Calculated properties

Within r2SCAN meta-GGA, double antiperovskite Na6OSI2 is found to have a mean atomic volume of 24 Å³ per atom.
rutile TiO2 was studied in DFT (PBEsol), where its mean atomic volume equals 10 Å³ per atom. In the lab, it shows a volume of 10.41 Å³/atom (diffraction).
Within r2SCAN meta-GGA, Zr2Al3 [P4/m] is found to have a mean atomic volume of 19 Å³ per atom.
LaPt2Al2 [I4/mmm] was studied in DFT (PBEsol), where its mean atomic volume equals 19 Å³ per atom.
Zr3S4Te2 [P-3m1] was studied in r2SCAN+rVV10, where its mean atomic volume equals 25 Å³ per atom.
ordered Hf0.5Ti0.5N [R-3m] was studied in r2SCAN meta-GGA, where its mean atomic volume equals 11 Å³ per atom.
CaPt3Al2 [P6/mmm] was studied in GAM, where its mean atomic volume equals 18 Å³ per atom.
ordered Zr0.5Ti0.5Ta2Mo3 [C2/m] (5 GPa) was studied in DFT (PBEsol), where its mean atomic volume equals 16 Å³ per atom.